Crystal  Symmetry  Theory  Remark  Formation energy [eV per atom]  lab value
intermetallic TaZn7  Fm-3m, No. 225  HSE06  doubtful: it includes the strain energy of another functional's geometry  0.00  -
Nb2MoSe8  C2/m  r2SCAN  -  -0.31  -
AlNb4C3 MAX phase  -  OFR2  doubtful: it includes the strain energy of another functional's geometry  -0.69  -
B2 CuPd  Pm-3m, No. 221  RPA@r²SCAN  -  -0.16  formation enthalpy = -25.3 kJ/mol